SrCaFe2O6 [Pmn21] was studied in r2SCAN, where its average volume per atom equals 10.9 Å3/atom.
Sr2CrRuO5 [I4mm] was studied in r2SCAN, where its average volume per atom equals 13.1 Å3/atom.
Within r2SCAN+D4, Cl4O3 [P-1] is found to have an average volume per atom of 21.3 Å3/atom.
Within r2SCAN+rVV10, TlAs2O6 [P-31m] is found to have an average volume per atom of 12.5 Å3/atom.
Within r2SCAN+U, KMo2F7 [Fm-3m] is found to have an average volume per atom of 13.9 Å3/atom.
Ta3V2Os3 [Pmm2] was studied in r2SCAN, where its average volume per atom equals 15.4 Å3/atom.
Within r2SCAN, MnFeSi [Pnma] is found to have an average volume per atom of 12.3 Å3/atom.
Ag3Mg8Al3S14 [P21] was studied in HSEsol, where its average volume per atom equals 21.9 Å3/atom.
TlS [I4/mcm] was studied in PBE, where its average volume per atom equals 27.9 Å3/atom. Experiment gives TlS (I4/mcm) a volume of 25.76 Å³/atom (diffraction).
Within r2SCAN, beryllium aluminium oxide [P-3m1] is found to have an average volume per atom of 8.2 Å3/atom. As measured, BeAl2O4 (Pnma) has a volume of 8.14 Å³/atom (diffraction).
Li3Fe2V3O8 [P-1] was studied in r2SCAN+U, where its average volume per atom equals 9.4 Å3/atom.
Li5PdSb2 [Pn-3m] was studied in r2SCAN, where its average volume per atom equals 16.7 Å3/atom.